According to vdW-DF-cx, half-Heusler ZrNiSn in F-43m has a shear modulus (isotropic average) of 78.1 GPa, a polycrystalline Young's modulus E of 196 GPa, a ν (polycrystalline) of 0.255, a single-crystal elastic constant C11 of 255 GPa, a single-crystal elastic constant C12 of 72.3 GPa and a single-crystal elastic constant C13 of 72.3 GPa. When it is measured, the shear modulus is 75.1 GPa (half-Heusler, isotropic polycrystal, printed as c44, RUS), the Young's modulus is 214 GPa (half-Heusler, polycrystal, RUS) and the Poisson's ratio is 0.249 (half-Heusler, polycrystal, RUS). According to HSEsol, O'3-NaNiO2 in C2/m has a formation energy of -1.40 eV atom⁻¹. At the AM05 level, LiSn2As2 in R-3m shows a formation energy of -0.25 eV atom⁻¹. At the RPBE level, cubic Y2O3 in Ia-3 shows a volume of 15.5 Å³/atom. Measurements on it find a volume of 14.89 Å³/atom (diffraction). At the TASK level, Na2Ga2GeS6 in Fdd2 (on the r2SCAN structure) shows a calculated direct band gap of 4.06 eV. As measured, Na2Ga2GeS6 (Fdd2) has a band gap of 3.1 eV (orthorhombic). According to PBE+U, tetragonal zircon BiVO4 has a calculated direct band gap of 2.79 eV. According to r2SCAN0, Sr2Bi2O5 in Pnma has a lattice parameter a of 14.364 angstrom, a lattice parameter b of 6.149 angstrom and a lattice parameter c of 7.632 angstrom. Experiment gives it a = 14.307 Å (powder XRD, on the paper's own axes). At the AM05 level, α-Ta5Si3 in I4/mcm shows a volume of 15.6 Å³/atom. In experiments on it, the volume is 15.44 Å³/atom (diffraction). According to DFT-r2SCAN, Cs2W3O9(TeO3) in P63 (crystal structure from r2SCAN with D4 dispersion) has an ε∞ of 4.14. At the DFT-HSE06 level, cubic SnTe (remark: perhaps up to 10% too high, since a strain may close the gap in r²SCAN, which corrects its k-mesh) shows a bulk modulus B of 44 GPa. In experiments on it, the bulk modulus is 43.5 GPa (cubic, 300 K). According to revPBE, honeycomb Li2IrO3 has a spin moment of iridium of 0.00 Bohr magnetons. When it is measured, the ordered moment is 0.4 μB (for Ir, 5.9 K, neutron powder diffraction). According to vdW-DF-cx, anti-CdCl2-type Y2C has a lattice parameter a of 3.577 angstrom and a lattice parameter c of 18.299 angstrom. When it is measured, a = 3.625, c = 17.964 Å (diffraction). At the vdW-DF-cx level, apatite Ca5(PO4)3F shows a bulk modulus B of 90 GPa. Experiment gives it a bulk modulus of 94 GPa (fluorapatite, mineral, ultrasonic). According to r2SCAN+D4, V6O13 in C2/m has a lattice parameter a of 11.845 angstrom, a lattice parameter b of 3.649 angstrom, a lattice parameter c of 10.105 angstrom and a unit cell parameter beta of 100.75 deg. Experiment gives it a = 11.922, b = 3.68, c = 10.138 Å (on the paper's own axes). At the revPBE level, ReB4 in P63/mmc shows a formation energy of -0.18 eV atom⁻¹. At the DFT-PBE level, Re2Al in I4/mmm shows a formation energy of -0.25 eV atom⁻¹. According to GLLB-SC, BaCuSeF in P4/nmm (on the r2SCAN structure) has a calculated direct band gap of 2.85 eV. In experiments on it, the band gap is 3.0 eV (optical measurement). According to revPBE+D3, NiAs-type PtSn has a formation energy of -0.53 eV atom⁻¹. Experimentally, it has a formation enthalpy of -117 kJ/mol (give or take 0.022, at 298 K, by direct calorimetry). According to HSEsol, beta-SrCN2 in R-3m has a calculated energy band gap of 4.31 eV. According to PET-OMat (a learned potential that was trained on PBE), at its own relaxed structure and not DFT's, HoAu2 in I4/mmm has a volume of 20.9 Å³/atom. In the lab, it shows a volume of 20.15 Å³/atom (diffraction). At the DFT-HSE06 level, Na2W2O7 in Cmce shows a formation energy of -2.17 eV atom⁻¹. In experiments on Na2W2O7 (Cmce), the formation enthalpy is -574.8 kcal/mol (298 K). At the HSEsol level, K2CrO4 in Pnma (remark: the highest polar mode's) shows an ωTO(Γ) of 1013 1/cm. According to r2SCAN+D3, orthorhombic CuGeO3 in Pmma has a lattice parameter a of 8.298 angstrom, a lattice parameter b of 2.945 angstrom and a lattice parameter c of 4.820 angstrom. Experimentally, it has a = 8.475, b = 2.943, c = 4.802 Å (on the paper's own axes). At the DFT-PBEsol level, La2O2(SO4) in C2/c shows a longitudinal sound speed of 5.47 km s⁻¹, a transverse acoustic velocity of 2.72 km s⁻¹ and a Debye temp. of 380 K. Experiment gives it a Debye temperature of 360 K (powder, calorimetric, common value for Y, La, Eu compounds, ±50 K). At the B3LYP level, CaWO4 in I41/a shows a calculated energy band gap of 6.03 eV. At the revPBE+D3 level, C15 LaRh2 in Fd-3m shows a lattice parameter a of 7.569 angstrom. Experiment gives it a = 7.646 Å (C15, X-ray diffraction). According to DFT (LDA), SmAlO3 in Pnma (remark: of the electrons alone, at long wavelengths) has a real part of the refractive index of 2.10 and a refractive index anisotropy (Δn) of 0.0449. According to BLYP, zinc-blende InSb in F-43m has a lattice parameter a of 6.785 angstrom. Experiment gives it a = 6.48 Å (300 K). At the SCAN level, WAl4 in Cm shows a net magnetic moment μ of 0.03 μ_B/atom. According to r2SCAN0, Fe3Si in Fm-3m (remark: in its own antiferromagnetic order) has a net magnetic moment μ of 0.00 μ_B/atom. Experimentally, it has a saturation moment per atom of 1.2 μB (DO3, extrapolated to 0 K). At the B3LYP level, Sm2Ti2O5S2 in I4/mmm shows a volume of 15.7 Å³/atom. When it is measured, the volume is 15.22 Å³/atom (diffraction). At the revTPSS level, YbIn3 in Pm-3m shows a volume of 23.3 Å³/atom. When YbIn3 (Pm-3m) is measured, the volume is 24.60 Å³/atom (diffraction).